1. Zr3GeO8 (P-43m): DFT-PBEsol density 6.143 g/cc, mean nearest-neighbour distance 1.959 angstrom, unit-cell parameter a 5.043 angstrom, mean distance between the zirconium site and the 6 closest atoms 2.167 angstrom
2. strontium aluminum zirconium oxide (SrAl₂ZrO₆) (Imm2, No. 44): DFT-PBE density 5.120 g/cc, mean nearest-neighbour distance 1.977 angstrom, unit-cell parameter a 5.378 angstrom, b 7.524 angstrom, unit-cell parameter c 5.272 angstrom, mean distance between the zirconium site and the 5 closest atoms 2.131 angstrom
3. cubic BiLi₃ (Fm-3m, No. 225): DFT-PBEsol density 5.201 g/cc, mean nearest-neighbour distance 2.878 angstrom, unit-cell parameter a 6.645 angstrom, mean distance between the bismuth site and the 8 closest atoms 2.878 angstrom; vs expt.: density 5.03 g/cm³ (X-ray density), a = 6.708 Å (powder, X-ray diffraction)
4. NaYIr5Ag5 (Cmm2): DFT-PBEsol density 12.20 g/cc, mean nearest-neighbour distance 2.642 angstrom, unit-cell parameter a 5.317 angstrom, b 9.349 angstrom, unit-cell parameter c 8.828 angstrom, d_avg (Ag site to first-shell neighbours) 2.858 angstrom
5. zinc telluride (ZnTe) (P6₃/mmc, No. 194): DFT-PBEsol density 7.018 g/cc, mean nearest-neighbour distance 2.837 angstrom, unit-cell parameter a 3.996 angstrom, unit-cell parameter c 6.604 angstrom, mean distance between the zinc site and the 8 closest atoms 2.953 angstrom; vs expt.: ZnTe (zincblende, F-43m): density 5.72 g/cm³ (300 K)
6. tungsten oxide (WO₂) (P6₃/mmc, No. 194): PBE+D3(BJ) density 10.36 g/cc, mean nearest-neighbour distance 2.045 angstrom, unit-cell parameter a 2.824 angstrom, unit-cell parameter c 10.02 angstrom, mean distance between the tungsten site and the 6 closest atoms 2.045 angstrom; vs expt.: WO2 (P21/c): density 10.8 g/cm³
7. Cd2Mg3S3Se2 (R3m): DFT-PBEsol density 3.686 g/cc, mean nearest-neighbour distance 2.500 angstrom, unit-cell parameter a 4.132 angstrom, unit-cell parameter c 50.44 angstrom, mean distance between the magnesium site and the 4 closest atoms 2.519 angstrom
8. 2H-SiC (P63mc): DFT-PBE density 3.170 g/cc, mean nearest-neighbour distance 1.893 angstrom, unit-cell parameter a 3.092 angstrom, unit-cell parameter c 5.074 angstrom, mean distance between the carbon site and the 4 closest atoms 1.896 angstrom; vs expt.: density 3.18 g/cm³ (α (2H), single crystal, whiskers), a = 3.08, c = 5.05 Å (2H (wurtzite))
9. antifluorite Rb₂S (Fm-3m, No. 225): DFT-PBEsol density 2.978 g/cc, mean nearest-neighbour distance 3.325 angstrom, unit-cell parameter a 7.679 angstrom, mean distance between the sulfur site and the 8 closest atoms 3.325 angstrom; vs expt.: density 2.912 g/cm³ (given as specific gravity), a = 7.65 Å
10. hafnium tin oxide (Hf₃SnO₈) (I-42m, No. 121): DFT-PBEsol density 9.839 g/cc, mean nearest-neighbour distance 2.031 angstrom, unit-cell parameter a 5.042 angstrom, unit-cell parameter c 10.38 angstrom, mean distance between the tin site and the 4 closest atoms 1.986 angstrom
11. VCoN₂Cl₂ (P-6m2, No. 187): rev-vdW-DF2 density 3.811 g/cc, mean nearest-neighbour distance 2.033 angstrom, unit-cell parameter a 3.176 angstrom, unit-cell parameter c 10.42 angstrom, mean distance between the cobalt site and the 6 closest atoms 2.394 angstrom
12. ordered Si₀.₇₅Ge₀.₂₅O₂ (Pmmm, No. 47): DFT-r2SCAN density 4.819 g/cc, mean nearest-neighbour distance 1.781 angstrom, unit-cell parameter a 2.724 angstrom, b 5.989 angstrom, unit-cell parameter c 6.017 angstrom, mean distance between the silicon site and the 6 closest atoms 1.793 angstrom
13. TaSi₄C₅ (P3m1, No. 156): DFT-PBE density 5.202 g/cc, mean nearest-neighbour distance 1.922 angstrom, unit-cell parameter a 3.142 angstrom, unit-cell parameter c 13.19 angstrom, mean distance between the tantalum site and the 4 closest atoms 2.077 angstrom
14. intermetallic W₂CuPt (Pmm2, No. 25): DFT-r2SCAN density 17.74 g/cc, mean nearest-neighbour distance 2.678 angstrom, unit-cell parameter a 2.708 angstrom, b 4.425 angstrom, unit-cell parameter c 4.894 angstrom, mean distance between the copper site and the 12 closest atoms 2.741 angstrom
15. vanadium bismuth antimonide (V₆BiSb) (P-6m2, No. 187): DFT-PBE density 8.280 g/cc, mean nearest-neighbour distance 2.576 angstrom, unit-cell parameter a 5.659 angstrom, unit-cell parameter c 4.602 angstrom, mean distance between the vanadium site and the 12 closest atoms 2.810 angstrom
16. Mo (Im-3m, No. 229): DFT-PBE density 10.12 g/cc, mean nearest-neighbour distance 2.734 angstrom, unit-cell parameter a 3.157 angstrom, mean distance between the molybdenum site and the 8 closest atoms 2.734 angstrom; vs expt.: density 10.2 g/cm³ (cubic), a = 3.14 Å (bcc, 298 K)
17. bismuth aluminum oxide (BiAlO₃) (I4/mcm, No. 140): DFT-r2SCAN density 8.810 g/cc, mean nearest-neighbour distance 2.013 angstrom, unit-cell parameter a 5.302 angstrom, unit-cell parameter c 7.617 angstrom, mean distance between the bismuth site and the 4 closest atoms 2.444 angstrom; vs expt.: BiAlO3 (perovskite, R3c): density 8.201 g/cm³ (from unit-cell volume)
18. indium aluminum oxide (InAlO₃) (Cm, No. 8): DFT-PBEsol density 5.675 g/cc, mean nearest-neighbour distance 1.898 angstrom, unit-cell parameter a 12.04 angstrom, b 3.137 angstrom, unit-cell parameter c 5.915 angstrom, lattice angle β of the conventional cell 96.01 deg
19. calcium palladium oxide (Ca₂PdO₃) (Immm, No. 71): DFT-PBE density 4.794 g/cc, mean nearest-neighbour distance 2.100 angstrom, unit-cell parameter a 3.335 angstrom, b 3.953 angstrom, unit-cell parameter c 12.32 angstrom, mean distance between the calcium site and the 7 closest atoms 2.518 angstrom
20. scandium niobium oxide (ScNbO₄) (P-4m2, No. 115): DFT-r2SCAN density 5.275 g/cc, mean nearest-neighbour distance 2.010 angstrom, unit-cell parameter a 3.496 angstrom, unit-cell parameter c 5.201 angstrom, mean distance between the scandium site and the 4 closest atoms 2.050 angstrom
21. IrNi2GeSi2 (Pm): DFT-PBEsol density 9.620 g/cc, mean nearest-neighbour distance 2.369 angstrom, unit-cell parameter a 4.865 angstrom, b 3.371 angstrom, unit-cell parameter c 9.228 angstrom, lattice angle β of the conventional cell 90.07 deg
22. 2H-WS₂ (P6₃/mmc, No. 194): rVV10 density 7.393 g/cc, mean nearest-neighbour distance 2.440 angstrom, unit-cell parameter a 3.213 angstrom, unit-cell parameter c 12.46 angstrom, mean distance between the sulfur site and the 3 closest atoms 2.440 angstrom; vs expt.: density 7.75 g/cm³ (tungstenite), a = 3.155, c = 12.35 Å (hexagonal)
23. lithium bismuth sulfide (LiBiS₃) (R-3c, No. 167): DFT-PBEsol density 4.793 g/cc, mean nearest-neighbour distance 2.426 angstrom, unit-cell parameter a 7.223 angstrom, unit-cell parameter c 14.36 angstrom, mean distance between the sulfur site and the 3 closest atoms 2.593 angstrom
24. MoSO6 (Pmn21): rev-vdW-DF2 density 3.391 g/cc, mean nearest-neighbour distance 1.638 angstrom, unit-cell parameter a 3.082 angstrom, b 17.07 angstrom, unit-cell parameter c 4.170 angstrom, mean distance between the sulfur site and the 5 closest atoms 1.922 angstrom
25. tantalum boride (Ta₂B) (P-3m1, No. 164): DFT-PBEsol density 14.43 g/cc, mean nearest-neighbour distance 2.239 angstrom, unit-cell parameter a 3.147 angstrom, unit-cell parameter c 5.001 angstrom, mean distance between the boron site and the 6 closest atoms 2.239 angstrom; vs expt.: Ta2B (tetragonal, I4/mcm): density 15.21 g/cm³ (theoretical density)
26. intermetallic Ru₂Pt (C2/c, No. 15): DFT-PBE density 15.33 g/cc, mean nearest-neighbour distance 2.695 angstrom, unit-cell parameter a 8.237 angstrom, b 4.754 angstrom, unit-cell parameter c 5.199 angstrom, lattice angle β of the conventional cell 122.3 deg
27. In3Al4As3Sb4 (R3m): DFT-PBE density 4.628 g/cc, mean nearest-neighbour distance 2.629 angstrom, unit-cell parameter a 4.386 angstrom, unit-cell parameter c 75.23 angstrom, mean distance between the aluminum site and the 4 closest atoms 2.651 angstrom
28. In2GaAlSb4 (Cm): DFT-r2SCAN density 5.265 g/cc, mean nearest-neighbour distance 2.708 angstrom, unit-cell parameter a 14.89 angstrom, b 4.489 angstrom, unit-cell parameter c 7.795 angstrom, lattice angle β of the conventional cell 99.93 deg
29. AlSc2GaN4 (C2/m): DFT-PBEsol density 5.020 g/cc, mean nearest-neighbour distance 2.122 angstrom, unit-cell parameter a 9.985 angstrom, b 3.071 angstrom, unit-cell parameter c 5.320 angstrom, lattice angle β of the conventional cell 100.3 deg
30. cubic HfPbO₃ (Pm-3m, No. 221), starting symmetry: Pmmm: DFT-PBEsol density 10.32 g/cc, mean nearest-neighbour distance 2.229 angstrom, unit-cell parameter a 4.117 angstrom, shortest interatomic distance involving Pb 2.911 angstrom
31. intermetallic Fe₂CoPt (P-6m2, No. 187): DFT-PBEsol density 12.34 g/cc, mean nearest-neighbour distance 2.496 angstrom, unit-cell parameter a 2.624 angstrom, unit-cell parameter c 8.252 angstrom, mean distance between the platinum site and the 12 closest atoms 2.646 angstrom
32. Al₄AsN₃ (P-43m, No. 215): DFT-PBE density 3.507 g/cc, mean nearest-neighbour distance 2.026 angstrom, unit-cell parameter a 4.740 angstrom, mean distance between the nitrogen site and the 4 closest atoms 1.992 angstrom